With PBEsol+DMFT, we obtain for a neutral missing chromium atom (V$_{\mathrm{Cr}}$) in Sr$_3$Cr$_2$O$_8$ (R$\bar{3}$m) (cell size N$_{atoms}$ = 26) a largest paramagnetic-state d-shell local moment at long times of 1.655 μ_B and a largest instantaneous d-electron local moment of 2.158 μ_B.
Calculations on a (11$\bar{2}$0) slab of LaZnSi (P$\bar{6}$m2) (4.2 Å thick film) with HSE06 yield a calculated E$_g$ of 0.00 eV.
With HSE06, we obtain for a (10$\bar{1}$0) slab of YPdZn (P$\bar{6}$2m) (18.7 Å thick film) a mean density of states in a window of roughly ±0.2 eV centred on E$_F$ of 0.617 states/eV per atom.
Calculations on a (100) slab of ordered Cd$_{0.2}$Hg$_{0.6}$Zn$_{0.2}$Te (Imm2) (9.1 Å thick film) with PBEsol yield an electron affinity (EA) of 4.17 eV.
With r2SCAN, we obtain for Rb$_4$RhO$_4$ (C2/m) a mean atomic volume of 21.2 Å3/atom.
With HSE06, we obtain for the (110) surface of Cs2GeBr6 (Fm-3m) (3.8 Å film) an electron affinity (EA) of 4.28 eV.
With OFR2, we obtain for a neutral missing gallium atom (V$_{\mathrm{Ga}}$) (site 4 of 6) in Ga$_6$N$_3$P$_2$As (Pm) (24 atoms per supercell, pure elements as reference) (remark: doubtful: it includes the strain energy of another functional's geometry) a formation energy E$_f$ of 3.14 eV.
Measurements on undoped BaCu2GeS4 (P3121) find a band gap of 2.49 eV (UV-vis diffuse reflectance). Calculations on neutral interstitial hydrogen (H$_{\mathrm{i}}$) in BaCu$_2$GeS$_4$ (P3$_1$21) (cell size N$_{atoms}$ = 24) with BEEF-vdW yield a calculated maximum bandgap in the neighbourhood of the Fermi energy of 1.345 eV and a calculated energy separation between the highest filled and lowest empty states of 0.000 eV.
With PET-OMat-S (machine-learned potential), we obtain for a (100) slab of Pd$_2$AuGa$_2$ (P4/mbm) (7.1 Å thick film) a γ$_{surf}$ of 1.08 J m-2.
With HSE06, we obtain for a (100) slab of PdNiAu$_6$ (I4/mmm) (8.1 Å thick film) a vacuum work function of 5.14 eV.
With PBEsol+DMFT, we obtain for CoNiInSb (Pmma) a largest paramagnetic-state d-shell local moment at long times of 0.593 μ_B, a largest instantaneous d-electron local moment of 1.479 μ_B and a quasiparticle mass enhancement factor m*/m$_b$ of 1.992.
With r2SCAN, we obtain for a (010) slab of Cs$_2$PdS$_2$ (Cmc2$_1$) (12.5 Å thick film) a γ$_{surf}$ of 0.46 J m-2.
Calculations on the (111) surface of Rb2ZrBr6 (Fm-3m) (18.4 Å film) with HSE06 yield an electron affinity (EA) of 3.15 eV.
With r2SCAN, we obtain for a neutral missing yttrium atom (V$_{\mathrm{Y}}$) in Y$_2$ScCu$_3$ (P4/mmm) (cell size N$_{atoms}$ = 24) a mean density of states in a window of roughly ±0.4 eV centred on E$_F$ of 0.742 states/eV per atom.
Calculations on a (0001) slab of Rh$_2$In$_3$ (P$\bar{3}$m1) (5.5 Å thick film) with PBEsol yield a γ$_{surf}$ of 1.10 J m-2.
Calculations on K$_2$Pt (Fm$\bar{3}$m) with HSE06 yield a calculated direct band gap of 2.243 eV.
With r2SCAN, we obtain for the (101) surface of BeCu2I4 (I-42m) (15.8 Å film) an electron affinity (EA) of 2.44 eV.
Calculations on Ba$_3$IrO$_7$ (P4/mbm) with PBEsol yield a C$_{13}$ of 68.00 GPa, a C$_{33}$ of 161.4 GPa, a C$_{44}$ of 52.71 GPa, a largest local spin magnetic moment μ$_{spin}$ of 0.411 μ_B and a polycrystalline Poisson's ratio ν (Hill average) of 0.335.
With PBEsol+D3(BJ), we obtain for a two-dimensional structure of zinc telluride (R$\bar{3}$m) (number of layers: 3) a harmonic average of the effective mass of holes over crystal directions of 0.210 mₑ.
Calculations on Rh$_4$CuAl$_3$ (Pmmm) with optB88-vdW yield a mean density of states in a window of roughly ±0.4 eV centred on E$_F$ of 0.402 states/eV per atom.
Calculations on a (001) slab of CoPd$_2$ (Immm) (4.0 Å thick film) with PBEsol yield a mean density of states in a window of roughly ±0.2 eV centred on E$_F$ of 1.602 states/eV per atom, a spin polarisation near the Fermi level of -77.78 % and a largest local spin magnetic moment μ$_{spin}$ of 2.059 μ_B.
Calculations on neutral gallium on the silver site (Ga$_{\mathrm{Ag}}$) in CaAg$_3$Ga$_2$ (P6/mmm) (36 atoms per supercell, pure elements as reference) with N12 (remark: doubtful: it includes the strain energy of another functional's geometry) yield a formation energy E$_f$ of -0.19 eV.
With TASK, we obtain for a neutral missing gallium atom (V$_{\mathrm{Ga}}$) (6-fold site) in ordered Mg$_{0.5}$Zn$_{0.5}$Ga$_2$O$_4$ (R3m) (cell size N$_{atoms}$ = 56) a total magnetization of the cell of 2.999 μ_B and a largest local spin magnetic moment μ$_{spin}$ of 0.602 μ_B.
With HSE06, we obtain for Mg$_3$Au$_2$In$_2$Ge$_2$ (Cm) (remark: doubtful: the cell and its end members may not have kept one structure) a ΔE$_{mix}$ vs. C2/m Mg$_3$Au$_2$Ge$_4$ and C2/m Mg$_3$Au$_2$In$_4$ of 1.823 meV atom⁻¹.